With Stillinger-Weber (force field), we obtain for Cd2Zn3S2Se3 (Cm) an atomic volume of 23.5 A^3/atom.

Calculations on Li4Sr2AsPH2 (Amm2) with PET-OMAD-S (machine-learned potential) yield an atomic volume of 16.4 A^3/atom.

Calculations on SbSe2 (C2/m) with rVV10 yield an atomic volume of 28.6 A^3/atom.

With HSE06, we obtain for SrCo5P2 (Immm) an atomic volume of 13.0 A^3/atom.

With r²SCAN, we obtain for BaAg2SiSe2Te2 (Fmm2) an atomic volume of 29.3 A^3/atom.

Calculations on α-RbN3 with HSEsol yield an atomic volume of 18.2 A^3/atom.

Calculations on CaPtAuAl2 (Fmm2) with PBEsol yield an atomic volume of 19.2 A^3/atom.

Calculations on LaTaN2O (Fmmm) with MACE-MPA-0 (machine-learned potential) yield an atomic volume of 13.3 A^3/atom.

Calculations on CoNiGe2 (Pmn21) with r²SCAN yield an atomic volume of 13.1 A^3/atom.

Calculations on Ag8Sn3 (C2/m) with PET-MAD-S 1.6 (machine-learned potential) yield an atomic volume of 19.2 A^3/atom.

With SevenNet-0 (machine-learned potential), we obtain for UBiTe (P4/nmm) an atomic volume of 29.9 A^3/atom.

Calculations on Y10FeNiTe8 (P4/m) with r²SCAN yield an atomic volume of 28.6 A^3/atom.

Calculations on BeZnSe2 (Pmc21) with r2SCAN+D3(BJ) yield an atomic volume of 19.5 A^3/atom.

Calculations on NbMoAs3 (Cm) with PBEsol yield an atomic volume of 17.6 A^3/atom.

With SevenNet-l3i5 (machine-learned potential), we obtain for LiCu3 (Pm-3m) an atomic volume of 11.9 A^3/atom.

Calculations on CdHgZn2Te4 (I-4) with PBEsol yield an atomic volume of 31.0 A^3/atom.

With LDA, we obtain for In2GaBSb4 (Pm) an atomic volume of 28.0 A^3/atom.

Calculations on Ba2SrIn2As4 (C2/m) with PBEsol yield an atomic volume of 29.2 A^3/atom.

Calculations on LaTi2Rh2 (I4/mmm) with r2SCAN+D3(BJ)-ATM+SOC yield an atomic volume of 19.7 A^3/atom.

Experimentally, CsAgCl2 (Cmcm) has a volume of 29.84 Å³/atom (diffraction). Calculations on CsAgCl2 (Cmcm) with PBEsol yield an atomic volume of 28.5 A^3/atom.

With BLYP, we obtain for RuSnPb (Ima2) an atomic volume of 23.3 A^3/atom.

Calculations on LaZn2GeC (Cmcm) with r²SCAN yield an atomic volume of 17.5 A^3/atom.

With PBEsol, we obtain for Zn4Sn3GeN8 (P1) an atomic volume of 12.9 A^3/atom.

With PBEsol, we obtain for LaAuGa2 (Cmcm) an atomic volume of 20.3 A^3/atom.

Calculations on Fe2Mo (P63/mmc) with PBEsol (remark: doubtful) yield an atomic volume of 11.7 A^3/atom.

With r²SCAN, we obtain for IrIn2O6 (Pnnm) an atomic volume of 13.2 A^3/atom.

Calculations on V2WSiGe5 (P1) with PBEsol yield an atomic volume of 14.2 A^3/atom.

With HSE06, we obtain for Ca2Ag2Zn (C2/m) an atomic volume of 24.6 A^3/atom.

With r2SCAN+rVV10, we obtain for BaMgS2 (Pnma) an atomic volume of 26.0 A^3/atom.

Calculations on Zn2IrPd5 (Cmmm) with r²SCAN yield an atomic volume of 14.5 A^3/atom.

With r²SCAN, we obtain for Hf8Ru2CoRh (I4/mmm) an atomic volume of 18.3 A^3/atom.

With PET-MAD-S 1.6 (machine-learned potential), we obtain for La2PoTe (P4/mmm) an atomic volume of 34.7 A^3/atom.